Calculated properties

A neutral Sr interstitial in SrIn8 (I4/mmm) (27-atom cell) was studied in HSE (remark: doubtful: the cells may differ in a second way, such as a distortion that only some of them made, so their differences needn't come from the stated change), where its density of states within about 0.4 eV of the Fermi level equals 0.379 states/eV per atom. A neutral In-on-Mg antisite in MgRh2In (P4/mmm) (32-atom cell) was studied in HSE, where its density of states within about 0.4 eV of the Fermi level equals 0.251 states/eV per atom. A neutral Ge-on-Si antisite (site 2 of 4) in SnSiGe2 (Cm) (32-atom cell) was studied in HSE, where its calculated widest gap near the Fermi level equals 0.591 eV and its calculated gap between filled and empty levels equals 0.591 eV. The (110) surface of MoNiCu2 (P4mm) (9.1 Å film) was studied in GGA-PBEsol, where its work function equals 4.54 eV. Within GGA-PBEsol, Zn2Pd3AgCa4 (C2, no. 5) is found to have a density of states within about 0.4 eV of the Fermi level of 0.443 states/eV per atom and an energy of mixing from Ca2Pd2Zn and Ca2Ag2Zn in the Immm structure of 0.177 meV/atom. Within PET-OMAD-S (machine-learned potential), InPd (C2/m, no. 12) is found to have an energy of formation of -0.52 eV per atom. In the lab, InPd (Pm-3m) shows a formation enthalpy of -122.8 kJ/mol (powder, 320 K, liquid-tin solution calorimetry). Within GGA-PBEsol, In4AsSb3 (C2/m) is found to have an energy of formation of -0.01 eV per atom. A neutral Nb vacancy (site 1 of 2) in Ta2Nb4C3N3 (P-3m1) (48-atom cell, from the pure elements) was studied in MACE-MPA-0 (machine-learned potential), where its defect formation energy equals 2.51 eV. A neutral Rb vacancy (site 2 of 3) in BiRb3F6 (R3, no. 146) (pure-element reservoirs, 30-atom supercell) was studied in WC (remark: doubtful: it includes the strain energy of another functional's geometry), where its defect formation energy equals 5.30 eV. Within DFT-LDA, Ti2Ge (P-62m, no. 189) is found to have a density of states within about 0.2 eV of the Fermi level of 0.626 states/eV per atom. the Cs2TeCl4Br2 (100) surface (I4/mmm, no. 139) (7.5 Å thick) was studied in PBEsol+D3(BJ), where its electron affinity equals 3.64 eV. Neutral antisite Hf on the Mg sublattice in SnHfMg4O8 (F-43m, no. 216) (simulation box of 28 atoms) was studied in mBJ, where its calculated widest gap near the Fermi level equals 3.048 eV and its calculated gap between filled and empty levels equals 1.065 eV. the Ni2La2GeSi (11-20) surface (P-6m2, no. 187) (4.1 Å thick) was studied in HISS, where its density of states within about 0.2 eV of the Fermi level equals 0.641 states/eV per atom. BeZn3Se4 (R3m) was studied in r²SCAN, where its calculated band gap equals 2.29 eV. Rh incorporated on the Al sublattice (6-fold site) in δ-Al3Pd2 (1/27 substitution) was studied in HSE, where its density of states within about 0.4 eV of the Fermi level equals 0.263 states/eV per atom. Within GGA-PBEsol, HfTi3C2N2 (P4mm) is found to have a volume of 10.2 Å³ per atom.